DFT results

With vdW-DF-C09, we obtain for rhombohedral CsRbTc₂F₁₂ (cesium rubidium technetium fluoride) (R3̄m, rhombohedral) an alloy formation enthalpy from the R3̄m parent compounds CsTcF₆ and RbTcF₆ of 0.679 meV atom⁻¹. Calculations on substitutional Fe on the Ga site in tetragonal Ag₂GaGeTe₄ (I4̄, tetragonal) (1 in 4) with r2SCAN+rVV10 yield a density of states within about 0.4 eV of the Fermi energy of 0.277 states/eV per atom, a spin polarisation near the Fermi level of -9.28 %, a total spin moment ms of the cell of 2.173 μ_B and a maximum local spin moment of 3.198 μ_B. Calculations on trigonal HgZn₃STe₃ (P3m1, trigonal) with SevenNet-0 (machine-learned potential) yield a lowest optical phonon frequency at Γ (imaginary shown as negative) of 21.65 cm-1. With DFT-PBEsol, we obtain for a neutral N interstitial defect in monoclinic Sr₁₀Si₁₀O (C2/m, monoclinic) (42-atom cell) a density of states within about 0.4 eV of the Fermi energy of 0.277 states/eV per atom. With rVV10, we obtain for orthorhombic tin telluride (SnTe) (Pnma, orthorhombic) a cell volume per atom of 34.1 Å³ per atom. Measurements on SnTe (Fm-3m) find a volume of 31.45 Å³/atom (diffraction). Calculations on a neutral C interstitial defect in tetragonal La₃SnO₂ (lanthanum tin oxide) (I4/mmm, tetragonal) (30-atom cell) with DFT-r2SCAN yield a displacement d_max of the most displaced host atom of 0.419 Å. With DFT-HSE06, we obtain for a neutral I interstitial in Zn3AsBr2I (Pm) (28-atom cell, from the pure elements) (remark: doubtful: it includes the strain energy of another functional's geometry) a defect formation energy of 1.66 eV. Calculations on monoclinic Hf₂ZrS₄Te₂ (C2/m, monoclinic) with rVV10 yield a K0 of 30 GPa. With DFT-HSE06, we obtain for cubic Ti₄C₃O (Pm3̄m, cubic) a density of states within about 0.4 eV of the Fermi energy of 0.241 states/eV per atom. With r2SCAN+SOC, we obtain for a neutral Te vacancy (site 1 of 3) in TaW3S5Te3 (Pm) (24-atom cell) a density of states within about 0.4 eV of the Fermi energy of 0.362 states/eV per atom. Calculations on a neutral Se vacancy defect (site 1 of 2) in orthorhombic MgPb₃S₂Se₂ (Pmm2, orthorhombic) (32-atom cell, from the pure elements) with DFT-r2SCAN yield a defect formation energy of 2.48 eV. Calculations on AgIn2SbTe2 (I-4m2) with DFT (LDA) yield a cell volume per atom of 33.0 Å³ per atom.